Calculations on Ge3Se7 (C2, no. 5) with r²SCAN+rVV10 yield a calculated density of 4.59 g/cm3, an energy above the convex hull of competing phases of 10 meV atom⁻¹ and a cohesive energy of the solid of 3.37 eV/atom. Experimentally, Ge3Se7 (amorphous, glass) has a density of 4.277 g/cm³ (ultrasonic). Calculations on rocksaline MgMoN2 with DFT-r2SCAN yield a G-modulus of 202 GPa and a Young's modulus E of 483 GPa. Calculations on LiFe2NbO6 (Pbcn, no. 60) with DFT-r2SCAN yield a G-modulus of 58 GPa and a Young's modulus E of 154 GPa. Calculations on the (211) surface of Sc2Au4ZnAl (P4/mmm) with DFT-r2SCAN (remark: perhaps lowered by a distortion) yield a specific surface energy of 1.3 J/m^2. With DFT-r2SCAN, we obtain for ScAl3C3 (Pbca, no. 61) a cell volume per atom of 12 Å³ per atom. Experimentally, ScAl3C3 (P63/mmc) has a volume of 11.68 Å³/atom (diffraction). Calculations on perovskite lanthanum rhodate with r²SCAN+rVV10 yield a cell volume per atom of 12 Å³ per atom. Measurements on it find a volume of 12.43 Å³/atom (294 K, diffraction). Calculations on Cr3Fe3Si2B (P-62m, no. 189) with DFT-r2SCAN yield a G-modulus of 110 GPa and a Young's modulus E of 273 GPa. Calculations on TaSe (C2/m) with r²SCAN+rVV10 yield a calculated density of 11.33 g/cm3, an energy above the convex hull of competing phases of 98 meV atom⁻¹, a cohesive energy of the solid of 6.17 eV/atom and a N(E_F) of 0.39 per eV per atom.